First-principles data

silver aluminum zirconium oxide AgAlZr2O6 [Pmm2]; r²SCAN; cell volume per atom 13.4 A^3/atom
titanium niobium molybdenum sulfide Ti2NbMoS8 [Pmm2]; r²SCAN+rVV10; cell volume per atom 19.1 A^3/atom
La2Zn5Al3 intermetallic [P-4m2], under 1.5 GPa pressure; SOGGA; cell volume per atom 18.9 A^3/atom
CuAuLi8 intermetallic [I41/a]; optPBE-vdW; cell volume per atom 16.1 A^3/atom
calcium cobalt antimonide CaCoSb2 [P4/nmm], under 6 GPa pressure; r²SCAN; cell volume per atom 21.3 A^3/atom
SrAgAs [I41md]; r²SCAN; cell volume per atom 25.5 A^3/atom; vs experiment: SrAgAs (P63/mmc): volume 24.55 Å³/atom (diffraction)
hafnium titanium germanide HfTi3Ge4 [Pmmm]; PET-MAD-S 1.6 (machine-learned potential); cell volume per atom 16.5 A^3/atom
FePtPdNi5 intermetallic [P4/mmm]; PET-OMat-S (machine-learned potential); cell volume per atom 12.2 A^3/atom
Ga3AlP2SbAs [P1], under 4 GPa pressure; r²SCAN; cell volume per atom 21.8 A^3/atom
lead iron tungsten oxide Pb2FeWO6 [Fm-3m]; CHGNet 0.3.0 (machine-learned potential); cell volume per atom 13.5 A^3/atom
Nb2W2CN2 [C2], ordered Imm2 structure; r²SCAN; cell volume per atom 11.6 A^3/atom
HgSc4P4Te [R3m]; HSE; cell volume per atom 20.4 A^3/atom
zirconium chromium nitride Zr4CrN5 [R-3m]; PET-OMat-S (machine-learned potential); cell volume per atom 11.4 A^3/atom
Sc4Ag2ZnAl [R-3m]; HSE; cell volume per atom 19.9 A^3/atom
TaRuCu3Pt [R3m]; r²SCAN; cell volume per atom 13.5 A^3/atom
Ga4SeS3 [Cmmm]; GGA-PBEsol; cell volume per atom 18.1 A^3/atom
C5N4 [R3c]; r²SCAN+D3(BJ); cell volume per atom 13.8 A^3/atom
C14H14Cl2N2O4Pt [C2/c], under 4.5 GPa pressure; r²SCAN+D3(BJ); cell volume per atom 8.9 A^3/atom; vs experiment: C14H14Cl2N2O4Pt (C2/c) at ambient pressure: volume 10.99 Å³/atom (150 K, diffraction)
BaAs2Cl8 [C2/m]; r²SCAN+D3(BJ); cell volume per atom 27.4 A^3/atom
NaBrF6 [R-3m]; optB88-vdW; cell volume per atom 15.2 A^3/atom
YAg intermetallic [Cmcm]; HSE12s; cell volume per atom 25.2 A^3/atom; vs experiment: YAg (Pm-3m): volume 23.70 Å³/atom (diffraction)
Gd2C [R-3m], -3% uniaxial strain along [0001]; HSE; cell volume per atom 23.4 A^3/atom
SnO2 (tin dioxide) [Fd-3m], uniaxial strain ∥ [110]: -3.6%; SevenNet-0 (machine-learned potential); cell volume per atom 15.2 A^3/atom; vs experiment: unstrained SnO2 (P42/mnm): volume 11.91 Å³/atom (diffraction)
Co7Sn intermetallic [Fm-3m], uniaxial strain ∥ [110]: +0.8%; MACE-MPA-0 (machine-learned potential); cell volume per atom 12.1 A^3/atom